First-principles data

| Compound | Space group | Case | Method | Volume [Å³/atom] | lab value |
|---|---|---|---|---|---|
| TiRuSr2O6 | I4/m, No. 87 | - | GGA-PBE | 12.3 | - |
| wurtzite copper(I) iodide | P6_3mc, No. 186 | under uniaxial strain of +3% in the [0001] direction | GGA-PBE | 28.5 | unstrained CuI (P63mc): volume 28.51 Å³/atom (diffraction) |